DFT results

NaCuSe2 (Pnnm) was studied in r²SCAN, where its E_f equals -0.60 eV/atom. Bi2Ge2S5 (P-3m1) was studied in G₀W₀@HSE06 with spin-orbit coupling, where its E_inv (G0W0, negative for inverted bands) equals 0.89 eV and its G0W0 class margin equals 0.89 eV. Within r²SCAN, Sc4GeS2 (Cmcm) is found to have a bulk modulus B of 95 GPa. Within optB88-vdW, NdOsI (P-3m1) (remark: 4f moments left out) is found to have a magnetic moment of 0.00 μB/atom. Rb3Ir2H9 (P63/mmc) was studied in HSE, where its theoretical band gap Eg equals 3.51 eV. Within r²SCAN+U, TiV2O4 (Fd-3m) is found to have a modulus of rigidity of 68 GPa and a Young's modulus of 181 GPa. Bi2FeGaO6 (P1) was studied in r²SCAN+U, where its volume equals 13.4 Å^3/atom. the ScTi2Al5(116) surface (I4/mmm) was studied in r²SCAN, where its γ_surf equals 1.68 J m-2. Within r²SCAN, HfZrN (Pmn21) is found to have a modulus of rigidity of 104 GPa and a Young's modulus of 265 GPa. Within r²SCAN+rVV10, Cd3Te2Se (Cc) is found to have a bulk modulus B of 46 GPa. wurtzite boron monophosphide was studied in HSE06, without spin-orbit coupling, where its theoretical bandgap of the PV cell absorber equals 1.70 eV. As measured, BP (F-43m) has a band gap of 2.0 eV (298 K). Within r²SCANh, Sr3Cu2Sc2O5S2 (I4/mmm) is found to have a theoretical minimum direct energy gap of 3.02 eV, a ρ_calc of 4.84 g/cm3 and an energy above the lowest-energy combination of other phases of 34 meV atom⁻¹. Experiment gives Sr3Cu2Sc2O5S2 (I4/mmm) a band gap of 3.3 eV (polycrystal, 295 K, diffuse reflectance).